First-principles data

Within DFT (PBEsol), TiGeSi2N4O2 in P1 is found to have a highest Gamma-point phonon wavenumber of the calculated cell of 979.4 cm-1 and a ΔH$_{mix}$ relative to GeSiN$_2$O (Cc) and TiSiN$_2$O (Cc) of 9.914 meV per atom. Within CHGNet 0.3.0 (machine-learned potential), chalcopyrite GaCuSe$_2$ in I$\bar{4}$2d, No. 122 is found to have a cell volume per atom of 22.6 Å³/atom. In experiments on it, the volume is 21.76 Å³/atom (293 K, diffraction). Within revPBE, O substituting for N (site 2 of 3) in Ti4NbN5 in R-3m (20% O) is found to have a density of states N(E) averaged over approximately E$_F$ ± 0.4 eV of 0.483 states/eV per atom. Within LAK, Al$_6$Pt$_6$W in Cm, No. 8 is found to have a density of states N(E) averaged over approximately E$_F$ ± 0.4 eV of 0.359 states/eV per atom. Within DFT (PBEsol), the (0001) surface plane of Zn$_3$Cu in P6$_3$/mmc, No. 194 (8.6 Å film) (remark: doubtful: it includes the strain energy of another functional's geometry) is found to have an E$_{surf}$ of 1.22 J/m^2. Within PET-MAD-S 1.6+D3(BJ) (machine-learned potential), MoSSe in P6$_3$mc, No. 186 is found to have a cell volume per atom of 19.1 Å³/atom. Within MEAM (force field), CoCu3 in Cmcm is found to have a lowest zone-center optical phonon frequency (negative if imaginary) of 114.6 cm-1. Within DFT (PBEsol), ordered W$_{0.75}$Mo$_{0.25}$Si$_2$ in P2/m, No. 10 is found to have a unit-cell parameter a of 4.516 angstrom, a b-axis length of 4.525 angstrom, a c of 7.833 angstrom and an angle between the a and c axes of the conventional cell of 90.14 deg. Within rev-vdW-DF2, tetragonal SnO is found to have a density of states N(E) averaged over approximately E$_F$ ± 0.4 eV of 0.036 states/eV per atom. Within DFT (PBE), the (010) surface plane of GaCuSSe in Cc, No. 9 (3.8 Å film) is found to have an ionization energy of 5.65 eV. Ag substituting for Mn in MnS in R-3m (1 in 14) was studied in DFT (PBEsol), where its unit-cell parameter a equals 3.575 angstrom, its c equals 8.695 angstrom, its mean dopant-site bond length (CN = 6) equals 2.632 angstrom and its volume change per atom equals 0.645 %. The (111) surface of CuAl3 in Pm-3m (9.1 Å film) was studied in DFT (PBE), where its average nearest-neighbor distance ⟨d$_{NN}$⟩ equals 2.699 angstrom, its slab thickness d between the centres of the outermost atoms equals 6.841 angstrom and its shortest interatomic distance equals 2.663 angstrom. GaAl3N4 in Cm (under +2.4% of biaxial strain in the (001) plane ({10-11} on the underlying hexagonal axes)) was studied in PBE+D3(BJ), where its calculated widest band gap in the vicinity of the Fermi level equals 3.137 eV and its calculated gap between the highest occupied and lowest unoccupied levels equals 3.137 eV. Experiment gives Al0.75Ga0.25N (alloy, wurtzite, P63mc) a band gap of 5.25 eV (film, 300 K, deep-UV photoluminescence). A neutral Bi vacancy in K2AgBi in Cmcm (32-atom cell) was studied in DFT (PBE), where its average outward breathing displacement of the defect's nearest neighbours equals -0.089 angstrom and its maximum host-atom displacement Δr$_{max}$ equals 0.239 angstrom. Within DFT (PBE), HgSbAsO$_6$ in P312, No. 149 is found to have a bulk modulus of 111 GPa. The (100) surface plane of Al$_2$GaAs$_3$ in I$\bar{4}$m2, No. 119 (10.1 Å film) was studied in DFT (PBE), where its calculated bandgap energy equals 0.74 eV. The (11$\bar{2}$0) surface plane of PbSiGe$_2$ in R3m, No. 160 (8.3 Å film) was studied in DFT (PBEsol), where its vacuum work function equals 4.60 eV. A neutral vacant Cu site in C11b CuHf$_2$ (27-atom cell, Cu-rich) was studied in DFT-LDA, where its formation energy E$_f$ equals 1.22 eV. Within DFT (r2SCAN), the (001) surface plane of ordered Zr$_{0.2}$Ti$_{0.8}$N in Immm, No. 71 (15.2 Å film) is found to have an E$_{surf}$ of 2.87 J/m^2. A neutral O vacancy (next to 1 Ge and 2 Si) in GeSiO4 in Cmmm (under +1.6% of biaxial strain in the (001) plane ({001} on the underlying tetragonal axes), 24-atom cell, from the pure elements) was studied in DFT (PBEsol) (remark: doubtful: it includes the strain energy of another functional's geometry), where its formation energy E$_f$ equals 4.76 eV. Within DFT (PBE), TiMoN2 in P-6m2 is found to have a density of states N(E) averaged over approximately E$_F$ ± 0.2 eV of 0.564 states/eV per atom and a Fermi-surface average of v$_F$ of 2.738 10⁵ m/s. Within DFT (PBEsol), Sn$_3$CGe$_2$ in F222, No. 22 is found to have a unit-cell parameter a of 5.729 angstrom, a b-axis length of 5.731 angstrom, a c of 17.42 angstrom, a theoretical density of 5.962 g/cc, an average nearest-neighbor distance ⟨d$_{NN}$⟩ of 2.453 angstrom and a mean separation ⟨d⟩ between tin and its 4 closest neighbors of 2.499 angstrom. Within MACE-MPA-0+D3(BJ) (machine-learned potential), the (100) surface plane of TiO$_2$(B) (11.7 Å film) is found to have an E$_{surf}$ of 0.92 J/m^2. In the lab, TiO2 (rutile, P42/mnm) shows a mean surface energy of 2.2 J/m² (anhydrous surface). A neutral Si-on-Sn antisite in SnSi7 in Amm2 (32-atom cell) was studied in HSE06@PBE, where its calculated widest band gap in the vicinity of the Fermi level equals 0.916 eV and its calculated gap between the highest occupied and lowest unoccupied levels equals 0.916 eV.